Simulation summary

Within r2SCAN, BaSrMgH6 (P3m1) is found to have an enthalpy of formation of -0.5 eV atom⁻¹.
VC (#194) (NiAs-type before relaxation) was studied in WC (remark: doubtful: it includes the strain energy of another functional's geometry), where its enthalpy of formation equals -0.2 eV atom⁻¹. When VC (NaCl type, Fm-3m) is measured, the formation enthalpy is -101.7 kJ/mol, or -0.527 eV/atom (298 K).
Within MACE-MPA-0 (machine-learned potential), Mg2Ga2O5 (P63/mmc) is found to have an enthalpy of formation of -2.3 eV atom⁻¹.
Sr₂Bi₂O₇ (#12) was studied in MS2 (remark: doubtful: it includes the strain energy of another functional's geometry), where its enthalpy of formation equals -1.6 eV atom⁻¹.
Within rMS-RPBEl, Na₂SrSnSe₄ (#121) is found to have an enthalpy of formation of -1.1 eV atom⁻¹.
Within PBEsol, FeAg₈ (#139) is found to have an enthalpy of formation of 0.2 eV atom⁻¹.
Within r2SCAN, Na₂CdSiSeS₃ (#3) is found to have an enthalpy of formation of -1.0 eV atom⁻¹.
Within PBEsol, SrCaTi₄O₁₀ (#1) is found to have an enthalpy of formation of -3.2 eV atom⁻¹.
C13H6Te12 (P-1) was studied in PET-MAD-S 1.6 (machine-learned potential) (remark: doubtful: it includes the strain energy of another functional's geometry), where its enthalpy of formation equals 0.5 eV atom⁻¹.
Within r2SCAN, Au₂Ga₂S₃Te (#5) is found to have an enthalpy of formation of -0.4 eV atom⁻¹.
Ca₃CuN₂O (#123) was studied in SevenNet-l3i5 (machine-learned potential), where its enthalpy of formation equals -1.2 eV atom⁻¹.
2H-TaS₂ was studied in LDA, where its enthalpy of formation equals -1.3 eV atom⁻¹. Measurements on it find a formation enthalpy of -354 kJ/mol (powder, Kubaschewski's thermochemical tables).
Mg₃Ni₂₀B₆ (#225) was studied in PBE, where its enthalpy of formation equals -0.3 eV atom⁻¹.
Within PBEsol, PtCoGeSi (#6) is found to have an enthalpy of formation of -0.6 eV atom⁻¹.
IrPb₂ (#225) was studied in HSE06, where its enthalpy of formation equals 0.0 eV atom⁻¹.
Hf4AuCuC2 (P-6m2) was studied in WC (remark: doubtful: it includes the strain energy of another functional's geometry), where its enthalpy of formation equals -0.6 eV atom⁻¹.
Within r2SCAN, BaPtTeO₆ (#149) is found to have an enthalpy of formation of -1.6 eV atom⁻¹.
ZrRuCuAl (#216) was studied in MACE-MPA-0 (machine-learned potential), where its enthalpy of formation equals -0.4 eV atom⁻¹.
Within HSE06, Cd₄Be₃S₆Se (#160) (remark: doubtful: it includes the strain energy of another functional's geometry) is found to have an enthalpy of formation of -0.8 eV atom⁻¹.
Within RPA@r2SCAN, RhGe₂ (#225) is found to have an enthalpy of formation of -0.2 eV atom⁻¹.
Within MACE-MPA-0+D3(BJ) (machine-learned potential), CdHg₃S₄ (#215) is found to have an enthalpy of formation of -0.3 eV atom⁻¹.
TiRh2Al (Fm-3m) was studied in PBEsol, where its enthalpy of formation equals -1.0 eV atom⁻¹.
Within r2SCAN, InGa₆P₃As₄ (#160) is found to have an enthalpy of formation of -0.4 eV atom⁻¹.
NbMo₅N₃ (#156) was studied in r2SCAN+SOC, where its enthalpy of formation equals -0.4 eV atom⁻¹.